Simulation summary

Q: What does DFT-PBEsol give for monoclinic Al5PtNi2Co2 [#10]?
A: The E_f is -0.7 eV atom⁻¹.

Q: What does DFT-r2SCAN give for Cd3Zn3SeTe5 [P2/m] (at 4.5 GPa)?
A: The theoretical VBM–CBM gap is 0.0 eV.

Task: estimate the HSEsol result for orthorhombic Hg4CdSe3STe [#20].
Answer: volume 29 Å³ per atom

As measured, unstrained IrW (Pmma) has a volume of 14.78 Å³/atom (diffraction).
Q: What does DFT-HSE06 give for B19 IrW (-1.2% [001] uniaxial strain)?
A: The volume is 15 Å³ per atom.

Q: What does DFT (LDA) give for hexagonal CuH [#186] ((0001) in-plane biaxial strain of +2.4%)?
A: The conduction-band effective mass is 0.15 m_e.

Task: estimate the BLYP result for orthorhombic CuCoCa2N2 [#47].
Answer: highest spin magnetic moment among all atomic sites 0.997 Bohr magnetons

Task: estimate the SevenNet-0 (machine-learned potential) result for rhombohedral BiSc2SbO6 [#146].
Answer: C44 24.93 GPa, VRH Poisson's ratio 0.227, longitudinal wave velocity of the polycrystalline aggregate 4.011 km s⁻¹, polycrystalline transverse sound velocity 2.383 km s⁻¹ and Debye temperature from elastic constants 320.7 K

Task: estimate the PET-MAD-S 1.6 (machine-learned potential) result for Pd3Cd [Pm-3m].
Answer: bulk elastic modulus 143 GPa

Task: estimate the DFT-PBEsol result for cubic PtCo4Mo [#216] ((001) in-plane biaxial strain of +1%).
Answer: volume 12 Å³ per atom

Q: What does HSE06+D3 give for monoclinic CCl4 [#15]?
A: The theoretical minimum direct band gap is 6.314 eV.

Q: What does PET-OMAD-S (machine-learned potential) give for monoclinic ScLa5Sb6 [#12]?
A: The volume is 32 Å³ per atom.

Task: estimate the PBEsol+SOC result for tetragonal Pb3Ir4FeLa2 [#115].
Answer: magnetization M 0.3 μB/atom

Measurements on unstrained AlCuO2 (R-3m) find a volume of 10.04 Å³/atom (diffraction).
Q: What does DFT (LDA) give for delafossite AlCuO2 [#166] (-2% [0001] uniaxial strain)?
A: The volume is 10 Å³ per atom.

In the lab, unstrained ZrPbO3 (Pbam) shows a volume of 14.25 Å³/atom (300 K, diffraction).
Q: What does DFT-PBEsol give for rhombohedral ZrPbO3 [#148] (+1.5% [0001] uniaxial strain) (remark: doubtful: it relaxed to a cell whose proportions differ from the given one's by over 8%)?
A: The volume is 16 Å³ per atom.

Q: What does DFT-r2SCAN give for monoclinic SnMnNa2O4 [#10] (magnetic ordering: ferromagnetic)?
A: The E_f is -1.9 eV atom⁻¹.

Task: estimate the DFT (LDA) result for hcp Ru [P63/mmc].
Answer: DOS within ~0.2 eV of EF 0.748 states/eV per atom and average vF 7.246 10⁵ m/s